Computed values

Pt4Rh2NiAl7 (C2/m) / HISS / calculated E_gap 0.00 eV
Ga2Ti4S (C2/m) / PET-OMat-S (machine-learned potential) / lowest ω_opt(Γ) (< 0 if imaginary) 106.3 1/cm
AlB4N3As2 (R3m) / PBEsol / density of states N(E) averaged over approximately EF ± 0.2 eV 0.095 states/eV per atom
IrYSi3 (I4mm) / PBEsol / formation energy from the elements -0.85 eV atom⁻¹
Sn2CoAu4S7 (C2) / r²SCAN (remark: not the ground state) / calculated E_gap 1.12 eV
BiTlInCs (R3m) / MS2 (remark: doubtful: it includes the strain energy of another functional's geometry) / formation energy from the elements -0.11 eV atom⁻¹
IrB2 (Pmmn), at 10 GPa / PBEsol / density of states N(E) averaged over approximately EF ± 0.2 eV 0.265 states/eV per atom
InTi2N (R-3m) / HSE06 / Debye temperature from elastic constants 524.6 K
MoSeTe (P3m1), on the lattice of MnSeTe / r2SCAN+rVV10 / c13 30.56 GPa / c33 76.91 GPa / c44 38.61 GPa / Poisson's ratio (Voigt–Reuss–Hill average) 0.225
Ag4Y4Se3STe4 (Pm), +3.6% shear strain between [001] and [010] / vdW-DF2 / calculated E_gap 1.44 eV
Cr3Co (Cmcm) / PET-OMat-S (machine-learned potential) / lowest ω_opt(Γ) (< 0 if imaginary) 125.9 1/cm
LiF5 (I4_1/amd) / r²SCAN / calculated E_gap 1.25 eV
Al2CO (R-3m) / PBEsol / average volume per atom 10.0 Å³/atom
FrCsMnF5 (Pmmm) / PBEsol / average volume per atom 21.7 Å³/atom
In4GaAs5 (I-4) / PBEsol (remark: without LO-TO splitting) / highest optical phonon frequency at Γ 240 1/cm; vs measured: In0.8Ga0.2As (alloy, F-43m): highest zone-centre phonon = 250 cm⁻¹ (far-infrared reflectivity)
Fe2Co2Si (R-3m) / LDA / lowest ω_opt(Γ) (< 0 if imaginary) 225.0 1/cm
CuAgCl6 (P312) / LDA / average volume per atom 19.4 Å³/atom
Zn3Au5 (P4/mmm), +1% biaxial strain in the (001) plane / HSE03+SOC / density of states N(E) averaged over approximately EF ± 0.2 eV 0.198 states/eV per atom
Na4HF3 (Pm-3m) / G0W0+BSE / binding energy of the lowest Q = 0 exciton 1.666 eV / lowest optically allowed excitonic transition energy 7.741 eV / BSE refractive index at 589 nm 1.439
In4Te3 (Pnnm), -4.5% biaxial strain in the (100) plane / r²SCAN / length of lattice vector a 13.37 angstrom / lattice parameter b 15.28 angstrom / length of lattice vector c 4.270 angstrom / mass density 6.410 g cm⁻³ / average nearest-neighbour interatomic distance 2.875 angstrom / shortest center-to-vertex distance in the In coordination polyhedron 2.770 angstrom; vs measured: In4Te3 (Pnnm): a = 12.749 Å (single crystal, single-crystal X-ray diffraction, on the paper's own axes)
HfGa2ZnO6 (P-6m2) / r2SCAN+D3(BJ) / mass density 6.948 g cm⁻³ / average nearest-neighbour interatomic distance 1.968 angstrom / length of lattice vector a 3.311 angstrom / length of lattice vector c 12.06 angstrom / mean distance d_avg of the 5 nearest atoms from the Hf site 1.953 angstrom
L12 Al3Nb / LDA / power reflection coefficient at 589 nm 52.87 % / optical constant n at 589 nm 2.063 / k (589 nm) 2.851 / optical constant n at 193 nm 1.571 / k (193 nm) 3.192
AlRhSr2 (R3m) / HSE06 / formation energy from the elements -0.51 eV atom⁻¹
Ga2F3 (C2/m) / PBEsol0 / calculated E_gap 3.83 eV
V3Ta4 (P6/mmm) / HSE06 / calculated E_gap 0.00 eV
C14H12N2S4 (P-1) / rVV10 (remark: doubtful: the cell isn't fully relaxed) / average volume per atom 11.0 Å³/atom
Pb2STe (I-42d) / mTASK (remark: doubtful) / mh* (harmonic average over directions) 0.675 m0
Sn3CoSc3Ge2 (P-62m) / LDA / density of states N(E) averaged over approximately EF ± 0.2 eV 0.872 states/eV per atom
GaNiCo2 (P4/mmm), spins up-down-up-down / LDA / density of states N(E) averaged over approximately EF ± 0.4 eV 1.605 states/eV per atom / largest atomic spin magnetic moment 0.589 μ_B / E − E(parallel-spin start) 46.29 meV per Co atom
ZnHg2Cd3Te6 (P3m1) / LDA / average volume per atom 32.3 Å³/atom
Bi2TeO6 (Cmce), +2% uniaxial strain along [010] / r²SCAN / calculated E_gap 2.03 eV
Ni5Fe (Pmmm), +3.38% shear strain between [001] and [010] / PBEsol / density of states N(E) averaged over approximately EF ± 0.2 eV 1.150 states/eV per atom / spin polarization near the Fermi level -70.38 % / largest atomic spin magnetic moment 2.639 μ_B / energy difference ΔE with respect to the unstrained lattice 5.693 meV atom⁻¹ / shear stress τ 5.154 GPa